Computed values

Crystal, Symmetry, Case, Functional, Remark, Result, measured
orthorhombic Al5AsSb4, Imm2, at 1 GPa, PET-MAD-S 1.6 (machine-learned potential), -, volume 28 Å³ per atom, -
trigonal Mo2SnS6, P-3m1, on the lattice of Hf2SnS6, PBEsol+SOC, -, density of states within about 0.2 eV of the Fermi level 0.601 states/eV per atom; largest spin moment on one atom 0.000 μB, -
orthorhombic TaNbAs2O10, Amm2, on the lattice of TaNbV2O10, HISS, -, calculated smallest direct gap 5.629 eV, -
ZrTa2C2, Immm, -, r2SCAN, -, density 11.36 g/cm³; mean distance to the nearest neighbour 2.205 Å; lattice constant a 3.239 Å; lattice constant b 4.339 Å; lattice constant c 9.930 Å; mean distance from the Zr site to its 4 nearest neighbours 2.335 Å, -
trigonal scandium oxysulfide (Sc2O2S), P-3m1, -3% uniaxial strain along [0001], r2SCAN, -, volume 13 Å³ per atom, unstrained Sc2O2S (P63/mmc): volume = 13.43 Å³/atom (diffraction)
orthorhombic ZnGa2SnN4, Pmm2, -, LDA+U, -, volume 12 Å³ per atom, -
hexagonal CsNaSe, P-6m2, -, vdW-DF-cx, -, energy of formation -1.2 eV per atom, -
CsCl-type iron monosilicide, -, at 3 GPa, PBEsol, -, elastic constant C44 115.8 GPa; Poisson's ratio (Hill average) 0.294; longitudinal speed of sound in a polycrystal 8.067 km/s; transverse speed of sound in a polycrystal 4.361 km/s; elastic Debye temperature 670.6 K, "FeSi (B20, P213) at ambient pressure: Debye temperature = 680 K (from elastic constants)"
rhombohedral BaCuZnIn, R3m, -, r2SCAN, -, energy of formation -0.2 eV per atom, -
tetragonal HfZnIn2, P4/mmm, -, optB86b-vdW, doubtful, mean Fermi velocity 6.844 10⁵ m/s, -
tetragonal Li2InGaS4, I-4, -, HSE06, -, lattice constant a 5.638 Å; lattice constant c 10.77 Å; density 3.168 g/cm³; mean distance to the nearest neighbour 2.348 Å, -
trigonal HgGeS, P3m1, "+2.4% biaxial strain in the (0001) plane, other dimensions held", r2SCAN+rVV10, -, "energy relative to the unstrained cell 6.980 meV/atom; mean in-plane stress, positive in tension 1.741 GPa", -
B2 cadmium oxide, -, -, PBEsol, -, density of states within about 0.2 eV of the Fermi level 0.293 states/eV per atom; mean Fermi velocity 1.593 10⁵ m/s; energy relative to the wurtzite structure 321.3 meV/atom, -
triclinic RbLi2InBr5Cl, P1, -, PET-OMAD-S (machine-learned potential), -, volume 31 Å³ per atom, -
orthorhombic RbAu2PS4, I222, on the lattice of RbAu2PSe4, HSE06+BSE, -, binding energy of the lowest direct exciton 0.716 eV, -
orthorhombic ZrTiMo2N4, Pmmm, -, SevenNet-l3i5 (machine-learned potential), without LO-TO splitting, top optical phonon 513 cm⁻¹, -
tetragonal TiCu2Si, P4/mmm, -, HSE06, doubtful: it relaxed to a cell whose proportions differ from the given one's by over 8%, lowest optical phonon at the zone centre (negative if imaginary) 115.5 cm⁻¹, -
tetragonal In2Ga3AlP6, P-4m2, -, LDA, -, mean electron mass 0.10 electron masses, -
hexagonal TiAg5, P-62m, -, r2SCAN, -, resistivity from phonons at 300 K (in the basal plane) 24.96 μΩ cm; resistivity from phonons at 300 K (along c) 31.11 μΩ cm; electron-phonon coupling constant λ 0.398; electrons' mean free path at 300 K 5.325 nm, -
tetragonal CHN, -, -, PET-OMAD-S+D3(BJ) (machine-learned potential), -, lowest optical phonon at the zone centre (negative if imaginary) 219.9 cm⁻¹, -
cubic Pt7Pd, Fm-3m, -, PET-OMat-S (machine-learned potential), -, lowest optical phonon at the zone centre (negative if imaginary) 82.34 cm⁻¹, -
monoclinic Sc2In3YN6, C2/m, -, PET-OMAD-S (machine-learned potential), -, volume 12 Å³ per atom, -
orthorhombic In6PAs5, C222, -, AM05, doubtful: it includes the strain energy of another functional's geometry, energy of formation -0.2 eV per atom, -
Mg2SeBr2, P-3m1, -, RS-DDH, -, calculated band gap 4.6 eV, -